{"compound": "NbAs2", "space_group": "C2/m", "lab value": "volume = 18.01 Å³/atom (295 K, diffraction)", "method": "TM", "volume [Å³/atom]": 17.7}
{"compound": "ordered AlAs0.5P0.5", "space_group": "No. 187", "system": "1/1 superlattice", "method": "PET-MAD-S 1.6 (machine-learned potential)", "shear modulus (Hill average) [GPa]": 34.95, "Young's modulus (Hill average) [GPa]": 93.52, "highest zone-centre vibration of the computed cell [cm⁻¹]": 402.1, "Poisson's ratio (Hill average)": 0.338, "longitudinal speed of sound in a polycrystal [km/s]": 6.062, "transverse speed of sound in a polycrystal [km/s]": 3.001}
{"compound": "Ti2Ru3BiSb", "space_group": "R3m", "system": "2 + 2 superlattice", "method": "MVS", "mean electron effective mass [m_e]": 0.72}
{"compound": "Au3GaTe2Se2", "space_group": "No. 8", "system": "2/2 superlattice", "method": "PET-OMat-S (machine-learned potential)", "shear modulus (Hill average) [GPa]": 12.08, "Young's modulus (Hill average) [GPa]": 33.85, "Poisson's ratio (Hill average)": 0.401, "longitudinal speed of sound in a polycrystal [km/s]": 3.042, "transverse speed of sound in a polycrystal [km/s]": 1.236, "elastic Debye temperature [K]": 136.9}